DFT results

formula & symmetry & system & experimental value & functional & remark & result \\
\hline
Ti2TaN3 & P6_3/mmc & (10-10) surface plane & - & DFT (r2SCAN) & - & vacuum work function 3.40 eV \\
La3AsTe3 & I4132 & - & - & hybrid DFT (HSE06) & - & calculated VBM–CBM gap 0.98 eV \\
AuSb16F47 & Cm & - & - & optB86b-vdW & - & mean atomic volume 16.4 A^3/atom \\
CsGa2RuO6 & Cmcm & (001) surface plane & - & r2SCAN+rVV10 & - & E_vac − E_VBM 3.51 eV \\
RbAgHfTe2S & P2_1/m & - & - & r2SCAN+rVV10 & - & ΔHf -1.12 eV/atom \\
RbGaTe2 & I-42d & - & - & DFT-PBEsol & - & elastic shear modulus 8 GPa; Young's modulus (Y) 21 GPa \\
Lu2SeS2 & P3_121 & - & - & hybrid DFT (HSE06) & - & calculated Eg^dir 3.35 eV; bandgap calculated with spin–orbit coupling (SOC) 3.02 eV \\
AlNbN2 & P6_3/mmc & (10-13) surface plane & - & DFT (r2SCAN) & - & specific surface energy 2.82 J/m2 \\
ZrAs2O7 & P21 & - & - & DFT (r2SCAN) & - & ΔHf -2.03 eV/atom \\
Sc4B2N3 & P-3m1 & - & - & DFT (r2SCAN) & - & elastic shear modulus 173 GPa; Young's modulus (Y) 406 GPa \\
Mg3Al4O9 & P-1 & - & - & hybrid DFT (HSE06) & - & calculated VBM–CBM gap 6.66 eV \\
CsHf12C3N12 & C2/m & - & - & DFT-PBEsol & - & calculated VBM–CBM gap 0.00 eV \\
BiO2 & Pna2_1 & - & - & G0W0 from r2SCAN (with r2SCAN's spin-orbit coupling added) & - & calculated min. direct gap (G0W0, incl. SOC) 2.48 eV; calculated G0W0+SOC direct–fundamental gap difference 0.07 eV \\
Pd2Sc23Ga7O48 & P1 & start: r²SCAN & - & GW (G0W0 from r2SCAN) & - & calculated VBM–CBM gap 3.09 eV \\
PbHg6In8Te20 & I-4 & - & - & r2SCAN+rVV10 & - & bulk modulus B0 29 GPa \\
CoIrB4 & Pmm2 & (110) surface plane & - & DFT (r2SCAN) & - & specific surface energy 1.24 J/m2 \\
Zr6Tc3Ni13Si7 & R3m & - & - & DFT (r2SCAN) & - & elastic shear modulus 93 GPa; Young's modulus (Y) 243 GPa \\
CuPt-ordered Ga0.5Al0.5As & R3m & - & - & r2SCAN+rVV10 & - & elastic shear modulus 46 GPa; Young's modulus (Y) 115 GPa \\
FePd & R-3m & - & FePd (L1_0, P4/mmm): saturation magnetisation = 1.382 T (298 K); FePd (P4/mmm): ordered moment = 2.9 μB (for Fe, neutron diffraction) & DFT (r2SCAN) & the magnetic order is undecided & highest magnetic moment on any atom 3.15 μB; saturation magnetic polarisation Js 1.43 T; modulus of the electron spin polarization P(EF) 67 %; energy change from FM to the most stable non-FM ordering 2.8 meV per magnetic atom \\
Mg3MoO6 & R-3 & - & - & HSEsol & - & calculated VBM–CBM gap 3.98 eV \\
Ni3GeSe2 & P6_3/mmc & - & - & DFT (r2SCAN) & - & mass per unit volume 6.79 g/cm3; E_compound − E_competing phases 107 meV atom⁻¹; cohesion energy 4.04 eV/atom; total DOS at the Fermi energy 0.70 per eV per atom \\
Lu2WO6 & P4_2/mnm & - & Lu2WO6 (P2/c): volume = 11.96 Å³/atom (300 K, diffraction) & r2SCANh & - & mean atomic volume 12.9 A^3/atom \\
CsZr2As2N & I4/mmm & - & - & DFT (r2SCAN) & - & net magnetic moment μ 0.00 μB/atom \\
NaBiNiWO6 & P2_1 & - & - & r2SCANh & - & ΔHf -1.88 eV/atom \\